Calculated properties

When cubic MnRhHg2 (Fm-3m, no. 225) (external pressure of 3 GPa) is calculated with GGA-PBE, the net spin moment is 0.9 μB/atom.
When rhombohedral CoCu (R-3m, no. 166) is calculated with MACE-MPA-0 (machine-learned potential), the arithmetic mean of the Voigt and Reuss shear moduli is 76.99 GPa, the Young's modulus (Voigt–Reuss–Hill average) is 201.4 GPa, the elastic constant C11 is 331.1 GPa, the elastic constant C12 is 149.3 GPa, the elastic constant C13 is 84.37 GPa and the elastic constant C33 is 292.1 GPa.
We ran HSE03 on monoclinic FePtGe2 (P2_1, no. 4) and found that its net spin moment is 0.0 μB/atom.
We ran PET-OMat-S (machine-learned potential) on cubic perovskite LaAlO3 and found that its elastic-constant Debye temperature TD is 656.4 K.
We ran GGA-PBE on monoclinic Cu3GeO4 (Cm, no. 8) (remark: doubtful: it includes the strain energy of another functional's geometry) and found that its formation energy per atom is -0.6 eV per atom.
When orthorhombic YNi2Ga (Pnma, no. 62) is calculated with GGA-PBE, the cell length a is 7.164 Å, the b is 6.534 Å and the c is 5.526 Å.
We ran r²SCAN on matlockite-type BaFCl (external pressure of 2 GPa) and found that its average electron effective mass is 0.54 m0.
When rhombohedral ordered CoGe0.25Si0.75 (R3, no. 146) (external pressure of 2.5 GPa) is calculated with GFN1-xTB (tight binding), the average volume per atom is 11 Å³ per atom.
When monoclinic Mo2S3 (P2_1/m, no. 11) (+2.4% equibiaxial strain in (100), other strain components zero) is calculated with PET-OMat-S (machine-learned potential), the E_strain is 11.20 meV/atom and the direction-averaged in-plane stress σip (positive for tension) is 4.245 GPa.
When tetragonal ThCu4Al8 (I4/mmm, no. 139) is calculated with r²SCAN, the K0 is 114 GPa.
When rhombohedral SrGa2HfO6 (R32, no. 155) is calculated with GGA-PBEsol, the directional harmonic mean hole mass ⟨1/mh*⟩⁻¹ is 2.156 m0.
As measured, RuAl (Pm-3m) has a volume of 13.39 Å³/atom (diffraction). When B2 RuAl (Pm-3m, no. 221) is calculated with LDA, the average volume per atom is 13 Å³ per atom.
When orthorhombic CsCaVF6 (Imma, no. 74) is calculated with PBE+U, the average volume per atom is 19 Å³ per atom.
When tetragonal ordered Sc0.5Ga0.5N (P4/mmm, no. 123) is calculated with MACE-MPA-0 (machine-learned potential), the lowest zone-centre optic mode frequency (negative when imaginary) is -46.73 1/cm.
When monoclinic Mn2PI (Cm, no. 8) (ε_[100] = -1%, uniaxial) is calculated with HSE06, the net spin moment is 0.0 μB/atom.
We ran GGA-PBEsol on an isolated sheet of ordered Hf0.5Ti0.5SSe (+2% equibiaxial in-plane strain) and found that its calculated band gap is 0.0 eV.
We ran SCAN on alpha-Sr2VO4 (ε_biax = +0.75% in the (110) plane) and found that its net spin moment is 0.1 μB/atom.
When monoclinic PdPt3Ge2Si2 (Pm, no. 6) (+2.4% equibiaxial strain in (001), other strain components zero) is calculated with GGA-PBE, the mean distance to the closest neighbouring atom is 2.493 Å, the shortest bond length from Si to its first coordination sphere is 2.444 Å and the distance from Si to its farthest first-shell neighbor is 3.061 Å.
When SnO2 (P42/mnm) is measured, the volume is 11.91 Å³/atom (diffraction). We ran r²SCAN on anatase-type SnO2 (I4_1/amd, no. 141) and found that its average volume per atom is 14 Å³ per atom.
We ran rSCAN on cubic Sc3LaB (Pm-3m, no. 221) and found that its average volume per atom is 23 Å³ per atom.
When tetragonal Zr4CP4 (I4/mmm, no. 139) is calculated with GGA-PBEsol, the average volume per atom is 24 Å³ per atom.
We ran GGA-PBE on NbTa2C2Si (P-3m1) (remark: doubtful: it includes the strain energy of another functional's geometry) and found that its formation energy per atom is -0.5 eV per atom.
Experimentally, WO3 (phase not stated) has a band gap of 2.7 eV (indirect, approximate). We ran PBE0@PBE on WO3 (P4/nmm) and found that its calculated band gap is 2.8 eV.
We ran GGA-PBEsol on orthorhombic Hg2SnSe2Te (Imm2, no. 44) and found that its average volume per atom is 25 Å³ per atom.